With PET-MAD-S 1.6 (machine-learned potential), we obtain for dibismuth tritelluride (space group R-3c) a volume of 38.4 Å³/atom. When Bi2Te3 (R-3m) is measured, the volume is 33.87 Å³/atom (diffraction).
With r²SCAN+SOC, we obtain for PdO2F (space group C222_1) a volume of 11.5 Å³/atom.